Simulation summary

formula & symmetry & case & observed & theory & remark & result \\
\hline
tetragonal Ag$_{6}$TaNbS$_{8}$ & No. 115 & - & - & DFT (r2SCAN) & - & static dielectric constant 4.9 \\
cubic Sc$_{3}$Zr & No. 221 & - & - & hybrid DFT (HSE06) & without LO-TO splitting & highest zone-center phonon frequency 215 cm-1 \\
hexagonal V$_{4}$InZnC$_{2}$ & No. 187 & - & - & DFT-PBEsol & - & volume 12.3 Å³/atom \\
rhombohedral YIn$_{3}$O$_{6}$ & No. 146 & - & - & hybrid DFT (HSE06) & - & theoretical smallest direct gap 3.590 eV \\
rhombohedral Pb$_{3}$Zn$_{2}$Te$_{5}$ & No. 160 & - & - & optB88-vdW & - & formation energy -0.48 eV/atom \\
HfThCl8 & I-4m2 & - & - & DFT-PBEsol & - & static dielectric constant 12.3 \\
monoclinic Ca$_{5}$B$_{3}$O$_{9}$F & No. 8 & under uniaxial strain of -0.75% in the [010] direction & - & hybrid DFT (HSE06) & - & theoretical smallest direct gap 6.059 eV \\
MgCdHg2Te4 & Cm & - & - & DFT (r2SCAN) & - & mean electron effective mass 0.04 m_e \\
monoclinic Mg$_{2}$Cd$_{2}$HgSeTe$_{4}$ & No. 8 & (010) plane strained biaxially by -3%, remaining dimensions unchanged & - & DSH & - & theoretical smallest direct gap 2.097 eV \\
cubic CaLaAuGa & No. 216 & - & - & DFT (r2SCAN) & - & volume 25.6 Å³/atom \\
cubic NaPd$_{2}$ & No. 227 & - & - & HISS & - & density of states within about 0.2 eV of the Fermi level 0.400 states/eV per atom \\
Pb4CdS3Se2 & I4mm & - & - & hybrid DFT (HSE06) & - & theoretical smallest direct gap 1.070 eV \\
cubic ordered InAs$_{0.25}$P$_{0.75}$ & No. 221 & - & - & LDA (VWN) & - & density of states within about 0.2 eV of the Fermi level 0.593 states/eV per atom \\
triclinic Se$_{4}$I$_{4}$BrCl$_{3}$ & No. 1 & - & - & DFT (LDA) & - & theoretical band gap 0.60 eV \\
hexagonal SrPtGa & No. 187 & - & - & hybrid DFT (HSE06) & - & theoretical band gap 0.00 eV \\
TiNb2WN4 & Pmm2 & - & - & DFT (r2SCAN) & - & phonon-limited resistivity at 300 K 29.8 μΩ cm \\
monoclinic Se$_{2}$Te & No. 5 & - & - & DD-RSH-CAM & - & theoretical smallest direct gap 1.803 eV \\
tetragonal Ba$_{4}$ZnAl & No. 123 & - & - & DFT-PBEsol & doubtful & density of states within about 0.2 eV of the Fermi level 0.820 states/eV per atom \\
tetragonal Na$_{2}$HgTe$_{2}$ & No. 139 & - & - & N12 & doubtful & static dielectric constant 8.7 \\
hexagonal Hf$_{3}$IrAl$_{3}$Si$_{2}$ & No. 189 & - & - & SCAN+rVV10 & - & volume 16.2 Å³/atom \\
tetragonal Zr$_{2}$RuZn & No. 123 & - & - & hybrid DFT (HSE06) & without LO-TO splitting & highest zone-center phonon frequency 238 cm-1 \\
K2BaCd2O4 & C2/m & - & - & MACE-MPA-0+D3(BJ) (machine-learned potential) & without LO-TO splitting & highest zone-center phonon frequency 458 cm-1 \\
rhombohedral ordered Mg$_{0.5}$Cd$_{0.5}$O & No. 160 & +2.4% (0001) biaxial strain & - & PET-OMat-S (machine-learned potential) & - & energy relative to the unstrained cell 8.341 meV/atom; mean in-plane stress, positive in tension 3.713 GPa \\
tetragonal LaY$_{2}$TiO & No. 123 & using the LaY$_{2}$ZrO cell parameters & - & PBEsol+SOC & - & net magnetic moment 0.22 μB/atom \\
orthorhombic CoPt & No. 51 & - & CoPt (P4/mmm): volume = 13.34 Å³/atom (diffraction) & PET-OMat-S (machine-learned potential) & not the ground state & volume 13.5 Å³/atom \\
cubic AuCu & No. 221 & - & - & PBEsol+SOC & - & density of states within about 0.2 eV of the Fermi level 0.313 states/eV per atom \\
half-Heusler NbRuSb & - & (001) plane strained biaxially by -3.6%, remaining dimensions unchanged & - & DFT (r2SCAN) & - & mean distance to the nearest neighbour 2.605 Å; shortest distance from Ru to its first shell of neighbours 2.605 Å; longest distance from Ru to its first shell of neighbours 2.605 Å \\
tetragonal ordered In$_{0.5}$Al$_{0.5}$Te & No. 140 & - & - & DFT-PBEsol & - & formation energy -0.34 eV/atom \\
LiHg2BSe4 & I-4 & +3% biaxial strain in the (001) plane & - & PBE0 & - & lowest optical phonon at the zone centre (negative if imaginary) 31.88 cm⁻¹ \\
K2LiI2Br & Immm & - & - & PET-OMat-S (machine-learned potential) & - & bulk modulus 12 GPa \\
HfTaInAl & P4mm & - & - & TM & - & formation energy -0.18 eV/atom \\
In2Ge2ScGaTe6 & C2 & - & - & hybrid DFT (HSE06) & - & formation energy -0.42 eV/atom \\